DFT results

According to MS2, InBP2 (P3m1) (remark: doubtful: the average over energy may be far from the value at the Fermi level itself, and can even change the other way) has a DOS within ~0.4 eV of EF of 0.064 states/eV per atom.
Experiment gives NaO (P-62m) a volume of 12.40 Å³/atom (diffraction). At the PBEsol level, NaO (P-62m) shows an average volume per atom of 12.3 Å3/atom.
According to PW91, Cᵢ⁰ in rhombohedral ordered Sn₀.₂Si₀.₈C (R3m, no. 160) (30 atoms per supercell) has a theoretical widest band gap in the vicinity of the Fermi level of 0.233 eV and a theoretical energy gap between occupied and unoccupied states of 0.233 eV.
According to PBEsol, monoclinic Ga₂Al₂P₃Cl₃(1 0 0) (C2, no. 5) (thickness t = 15.4 Å) has an E_surf of 0.49 J/m2.
At the PBE level, monoclinic ordered Hf₀.₅Ti₀.₅O₂(0 0 1) (P2₁, no. 4) (thickness t = 15.1 Å) (remark: doubtful: it includes the strain energy of another functional's geometry) shows an E_surf of 2.50 J/m2.
At the r2SCAN level, trigonal InAl₂BP₄(112̄0) (P3m1, no. 156) (thickness t = 7.5 Å) shows an E_surf of 0.46 J/m2.
According to PBE+D3(BJ), a 2D sheet of monoclinic As₂Se₃ (C2/m, no. 12) (thickness of 4 layers) has an electron affinity of 4.47 eV.
Experimentally, bulk GaAs0.5Sb0.5 (alloy, F-43m) has a band gap of 0.81 eV. According to r2SCAN, trigonal ordered GaAs₀.₅Sb₀.₅(112̄0) (P3m1, no. 156) (thickness t = 4.2 Å) has a theoretical min. direct gap of 1.756 eV.
According to rVV10, Ga_Sn in alpha-SnO (P4/nmm, no. 129) (1 out of 16) has a DOS within ~0.4 eV of EF of 0.099 states/eV per atom.
At the PBEsol level, t-ZrO₂(1 0 0) (thickness t = 9.1 Å) shows an ionization potential (IP) of 5.13 eV.
According to PBE+D3(BJ), a 2D sheet of monoclinic PbMnCl₂I₂ (P2/m, no. 10) (thickness of 2 layers) has a mean nearest-neighbor separation of 2.748 Å, a thickness excluding van der Waals radii of 10.33 Å and a mean interlayer spacing ⟨d⟩ of 6.446 Å.
According to r2SCAN, the (100) surface of BaFe2P2O8 (P-1) (12.1 Å film) has an ionization potential (IP) of 4.44 eV.
According to HSE06, monoclinic Sc₃In₂GaN₆(1 0 0) (C2/m, no. 12) (thickness t = 14.5 Å) (remark: doubtful: the step to a band edge, which was taken from another method's bands, may not hold here) has an ionization potential (IP) of 4.29 eV.
At the r2SCAN level, cubic Ti₂C shows a DOS within ~0.4 eV of EF of 0.506 states/eV per atom.
At the EAM (force field) level, cubic TaW(1 1 0) (Pm3̄m, no. 221) (thickness t = 4.6 Å) shows an E_surf of 2.18 J/m2.
According to SCAN, hexagonal TaP (P6̄m2, no. 187) (remark: doubtful: it includes the strain energy of another functional's geometry) has an enthalpy of formation of -0.96 eV per atom.
According to r2SCAN, hexagonal WVSe₂Te₂ (P6̄m2, no. 187) has a DOS within ~0.4 eV of EF of 0.156 states/eV per atom, a spin polarisation near the Fermi level of -18.09 % and a maximum local spin moment of 1.167 μ_B.
At the PET-OMat-S (machine-learned potential) level, MgSiAsP (I212121) shows an average volume per atom of 22.6 Å3/atom.
According to r2SCAN+SOC, Ga substituting for Si in Y2AlSi2 (C2/m) (1 in 14) has a DOS within ~0.4 eV of EF of 0.422 states/eV per atom.
At the MACE-MPA-0 (machine-learned potential) level, Si_Sb in trigonal In₂AlAs₂Sb (P3m1, no. 156) (1 in every 4, with -1.6% equibiaxial strain parallel to (0001) in the ordered crystal's frame) shows a ΔE_sub of 0.49 eV.
According to SevenNet-l3i5 (machine-learned potential), monoclinic Sc₄O₃Se₂S (C2, no. 5) has an average volume per atom of 17.0 Å3/atom.
At the PBEsol level, tetragonal CoSn₂(1 0 1) (I4/mcm, no. 140) (thickness t = 6.1 Å) shows an E_surf of 0.95 J/m2.
At the PBEsol level, monoclinic Al₅GaP₂As₄ (Cm, no. 8) shows an enthalpy of formation of -0.45 eV per atom.
At the PBE+D3(BJ) level, monoclinic VNbSe₄ (P2/m, no. 10) shows a DOS within ~0.2 eV of EF of 0.544 states/eV per atom, a spin polarisation near the Fermi level of 10.53 % and a maximum local spin moment of 0.913 μ_B.
According to EAM (force field), tetragonal CuAl₃(1 1 0) (P4/mmm, no. 123) (thickness t = 3.9 Å) has an E_surf of 1.21 J/m2.
At the PBEsol+D3 level, rhombohedral ordered Al₁.₅In₀.₅O₃ (R3, no. 146) shows an electron band mass of 0.36 m₀.
According to PBEsol, CuAu-ordered InGaP2 (P-4m2) has a formation energy referenced to the F4̄3m phases of InP and GaP of 24.18 meV per atom.
At the PET-MAD-S 1.6+D3(BJ) (machine-learned potential) level, V_Cd⁰ (site 3 of 4) in monoclinic Cd₄Hg₂SSe₅ (Cm, no. 8) (36-atom simulation cell, with respect to the elemental phases) shows a defect formation enthalpy ΔHf of 3.26 eV.
According to optB88-vdW, the (001) surface of ZnSb2 (Pa-3) (9.8 Å film) has a work function Φ of 4.10 eV.
At the PBE+D3(BJ) level, V_Zn⁰ (site 4 of 6) in trigonal Zn₆S₅Se (P3m1, no. 156) (36-atom simulation cell, with respect to the elemental phases) shows a defect formation enthalpy ΔHf of 4.07 eV.
According to PBEsol, cubic Si₄GeC₃ (P4̄3m, no. 215) has an average volume per atom of 12.7 Å3/atom.
At the PET-OMat-S (machine-learned potential) level, rhombohedral Pd₂Cu₃ (R3̄m, no. 166) (remark: without LO-TO splitting) shows an ω_max(Γ) of 246 cm^-1.